First-principles data

r2SCAN+rVV10 run on Rb2BrCl5 (P21/m) finished: volume = 29.6 Å³/atom
vdW-DF-cx run on SbF2 (P-3) finished: volume = 22.7 Å³/atom
r2SCAN run on NaLuF4 (No. 62) finished: volume = 11.7 Å³/atom
vdW-DF3-opt2 run on TaS3 (P-1) finished: volume = 18.7 Å³/atom; vs observed: TaS3 (P21/m): volume = 18.55 Å³/atom (293 K, diffraction)
r2SCAN run on AuVO3 (No. 221) finished: volume = 10.8 Å³/atom
r2SCAN run on Re3C (No. 167) finished: volume = 12.5 Å³/atom
SCAN run on Cd2V2O7 (C2/m) finished: volume = 14.0 Å³/atom; vs observed: Cd2V2O7 (P-1): volume = 12.79 Å³/atom (296 K, diffraction)
r2SCAN run on AlTa3N4 (No. 221) finished: volume = 10.3 Å³/atom
LDA run on AgAuInSb (No. 156) finished: volume = 21.8 Å³/atom
HSE06 run on Na3CaCrRe3B8P16 (No. 160) finished: volume = 14.2 Å³/atom
r2SCAN+rVV10 run on YIr3B (Pm-3m) finished: volume = 14.7 Å³/atom
r2SCAN run on BaPd5 (No. 191) finished: volume = 19.3 Å³/atom